- MgHf3N(010) in Cmcm: DFT (r2SCAN) vacuum work function 3.5 eV
- AgCuAl2Te4 in I-4: r2SCANh calculated Eg (direct) 2.18 eV, calculated energy gap including spin-orbit interaction 2.01 eV, ρ 5.28 g cm⁻³, decomposition energy (negative if stable) 7 meV/atom
- CeRhSb in Pnma: DFT (r2SCAN) G-modulus 38 GPa, Young modulus 102 GPa
- SrGaGe(10-14) in P6_3/mmc: DFT (r2SCAN) vacuum work function 3.5 eV
- CaRuO4(010) in Cmcm: DFT (r2SCAN) surface energy per unit area 0.2 J/m2
- Sr3CrN3(10-10) in P6_3/m, NSP calculation: DFT (r2SCAN) surface energy per unit area 0.8 J/m2
- hexagonal lanthanum oxysulfide: hybrid DFT (HSE06) calculated Eg (direct) 4.42 eV, calculated energy gap including spin-orbit interaction 4.05 eV
- ZnInAsTe in Pmn2_1: r2SCAN+rVV10 G-modulus 26 GPa, Young modulus 69 GPa
- Rb2PaF7 in C2/c: DFT (r2SCAN) volume per atom 17 Å3/atom [experimental value: volume = 16.35 Å³/atom (100 K, diffraction)]
- K2Cu4S3 in C2/m: DFT (r2SCAN) bulk modulus K 47 GPa
- NiRh3 in P6_3/mmc: OFR2 ΔEf 0.1 eV per atom
- BaPtSi3(112) in I4mm: DFT (r2SCAN) surface energy per unit area 0.8 J/m2
- double perovskite barium magnesium tungstate: HSE06 (on a learned potential's structures, which DFT didn't relax again where its forces were small, with any size correction from that potential's own relaxations, and in HSE06's lattice) 3D migration barrier of interstitial H (HSE06) 0.761 eV
- PaTc2Ga in Fm-3m: DFT (r2SCAN) net magnetic moment μ 0.0 μB/atom
- ScPt5Si(001) in P4/mmm: DFT (r2SCAN) vacuum work function 5.1 eV
- Zr3PbC2 MAX phase: DFT (r2SCAN) G-modulus 97 GPa, Young modulus 238 GPa
- Bi4WSi5O18 in Pm: DFT (r2SCAN) net magnetic moment μ 0.0 μB/atom
- AgFe(SeO3)2 in Pna2_1: r2SCAN+U ρ 4.91 g cm⁻³, decomposition energy (negative if stable) -21 meV/atom
- YbCoB5O10 in P2_1/c: r2SCAN+U (remark: the magnetic order is undecided) net magnetic moment μ 0.0 μB/atom
- layered perovskite Sr2MoO4 in I4/mmm: DFT (r2SCAN) bulk modulus K 145 GPa
- HfMoN2 in R-3m: DFT (r2SCAN) ρ 11.53 g cm⁻³, cohesive energy of the solid 6.46 eV per atom, total density of states (TDOS) at EF 0.421 per eV per atom
- Ga35VN36 in P3m1: DFT (r2SCAN) (remark: the magnetic order is undecided) largest local moment 1.47 μB, magnetisation μ0M 0.03 T, E(lowest non-FM order) − E(FM) 0.0 meV per magnetic atom
- Zr3TiC4 in R-3m: DFT (r2SCAN) net magnetic moment μ 0.0 μB/atom
- TcRu3(10-10) in P6_3/mmc: DFT (r2SCAN) vacuum work function 4.7 eV